According to PET-OMat-S (machine-learned potential), Fe3CoPt4Ni4 in Pmm2 has a compression modulus of 114 GPa.

According to PBE+D3(BJ), TlGaSSe in P-6m2 (+2% uniaxial strain along [1-100]) has a lattice parameter a of 3.942 angstrom, a cell parameter along the c axis of 15.78 angstrom, a density of 6.101 g/cm³, an average nearest-neighbor distance ⟨dNN⟩ of 2.538 angstrom, a d_min(Se–first shell) of 2.511 angstrom and a longest center-to-vertex distance in the Se coordination polyhedron of 2.530 angstrom.

According to PBEsol+D3(BJ), rhombohedral RbO3Cl in R3m, rhombohedral (+1.6% [1-100] uniaxial strain) has a calculated direct band gap of 5.404 eV.

According to PET-MAD-S 1.6 (machine-learned potential), trigonal In5BN6 in P3m1, trigonal has a heat of formation of 0.02 eV atom⁻¹.

At the DFT-PBE level, CuAu-ordered GaAs0.5Sb0.5 shows a lowest optical phonon frequency at Γ (imaginary shown as negative) of 60.97 cm⁻¹.

When Sn (I41/amd) is measured, the bulk modulus is 53 GPa. At the DFT-PBEsol level, fcc tin (remark: doubtful: the differences between the cells may be largely numerical noise or rounding) shows a compression modulus of 56 GPa.

According to MACE-MPA-0 (machine-learned potential), tetragonal Hf2NbTiO8 in P-42m, tetragonal has a lowest optical phonon frequency at Γ (imaginary shown as negative) of 89.84 cm⁻¹.

At the RPBE level, orthorhombic WMoC in Pnc2, orthorhombic (+3% [100] uniaxial strain) shows a calculated E_gap of 0.00 eV.

At the DFT-PBEsol level, orthorhombic NbWMo in Fmm2, orthorhombic (under biaxial strain of +2.4% in the (001) plane) shows a lattice parameter a of 3.251 angstrom, a b lattice parameter of 4.621 angstrom, a cell parameter along the c axis of 13.19 angstrom, a density of 12.50 g/cm³, an average nearest-neighbor distance ⟨dNN⟩ of 2.702 angstrom and a d_min(Nb–first shell) of 2.757 angstrom.

According to PBE+D3, Al3P2As in P3m1 has a heat of formation of -0.60 eV atom⁻¹.

At the DFT-PBEsol level, a two-dimensional crystal of TaSeS shows a DOS near EF (about ±0.2 eV) of 0.769 states/eV per atom.

At the DFT-PBE level, ScTi3C4 in Cmmm (-3% biaxial strain in the (010) plane) shows a DOS near EF (about ±0.2 eV) of 0.247 states/eV per atom, a strain-induced change in total energy of 34.16 meV atom⁻¹ and a ⟨σ∥⟩ (tension positive) of -18.21 GPa.

In the lab, InSe (R3m) shows a band gap of 1.25 eV (γ, single crystal, 298 K, PL peak energy, exfoliated multilayer flake about 20 nm thick, photoluminescence). According to TASK, rhombohedral indium monoselenide has a calculated E_gap of 1.35 eV.

In experiments on unstrained LiF (Fm-3m), the band gap is 14.2 eV. According to DFT-PBE, wurtzite lithium fluoride ((11-20) in-plane biaxial strain of +2%, no out-of-plane cell relaxation) has a calculated E_gap of 7.59 eV.

Measurements on Rh2S3 (Pbcn) at ambient pressure find a volume of 15.54 Å³/atom (diffraction). At the vdW-DF level, rhombohedral rhodium(III) sulfide (Rh2S3) in R-3c, rhombohedral (pressure: 6 GPa) shows a volume of 16.9 A^3/atom.

At the PBE+D3(BJ) level, orthorhombic VW2NbS8 in Pmm2, orthorhombic (under biaxial strain of +1.6% in the (010) plane) shows a longest center-to-vertex distance in the S coordination polyhedron of 2.450 angstrom and a strain perpendicular to the (010) plane of -0.402 %.

According to MS2, orthorhombic LuAlZrO5 in Amm2, orthorhombic (pressure: 6 GPa) has a volume of 12.6 A^3/atom.

According to DFT-PBEsol, Fe9PtSn2 in Cmmm has a DOS near EF (about ±0.4 eV) of 0.912 states/eV per atom, a spin polarization near the Fermi level of -35.26 % and a maximum site-projected spin moment of 2.350 μB.

According to r²SCAN+rVV10, monoclinic ordered Ge0.25Si0.75 in C2/m, monoclinic (ε = +1.5% along [100], all other strain components zero) has a calculated direct band gap of 0.980 eV.

At the DFT-PBEsol level, monoclinic Pb6SSe3Te2 in Pm, monoclinic (-1.5% [001] uniaxial strain) shows a strain-induced change in total energy of 0.931 meV atom⁻¹ and a uniaxial stress (tension positive) of -0.654 GPa.

When unstrained ZrNiSn (half-Heusler, F-43m) is measured, the smallest direct gap is 1.0 eV (single crystal, optical reflectivity with Kramers-Kronig analysis). At the DFT (LDA) level, half-Heusler zirconium nickel tin in F-43m, cubic (under biaxial strain of -2% in the (001) plane) shows a calculated direct band gap of 0.746 eV.

According to DFT-PBE, rhombohedral TiSi4C5 in R3m, rhombohedral (under biaxial strain of +1.2% in the (11-20) plane) has a calculated E_gap of 0.78 eV.

In experiments on unstrained LiAl3 (δ' (L12), Pm-3m), a = 4.01 Å. According to DFT-PBEsol, delta′-LiAl3 in Pm-3m, cubic (+1.5% [111] uniaxial strain) has a lattice parameter a of 4.020 angstrom, a density of 2.248 g/cm³, an average nearest-neighbor distance ⟨dNN⟩ of 2.825 angstrom, a d_min(Li–first shell) of 2.825 angstrom, a longest center-to-vertex distance in the Li coordination polyhedron of 2.860 angstrom and a mean transverse normal strain of -0.369 %.

According to DFT-PBEsol, Sc4IrPtGa2 in R-3m (-1.6% biaxial strain in the (0001) plane) has a strain perpendicular to the (0001) plane of 1.383 %.